ScNbO4 (C2/m)
functional: MVS
calculated smallest direct gap: 4.436 eV
observed: ScNbO4 (P2/c): optical gap 4.8 eV (from a fit with excitons, not a Tauc plot, at room temperature, by diffuse reflectance, on a powder)

MgBi2Te4 (R-3m)
functional: DD-RSH-CAM
calculated smallest direct gap: 1.116 eV

Ca2BN2Br (R-3m), in the unit cell of Ca2BN2Cl
functional: DFT-LDA
calculated smallest direct gap: 3.783 eV

BeO2 (Pa-3)
functional: HSE
calculated smallest direct gap: 6.668 eV

GeFBr (C2/m)
functional: HSE
calculated smallest direct gap: 3.732 eV

Na2SrGeBr6 (R3), on the lattice of Na2SrSnBr6
functional: TPSSh
calculated smallest direct gap: 4.413 eV

GeS2 (P42/nmc)
functional: DD-RSH-CAM
calculated smallest direct gap: 2.939 eV

In3GaSe2S2 (R3m), (0001) biaxial strain, ε = +2%
functional: N12-SX
calculated smallest direct gap: 1.184 eV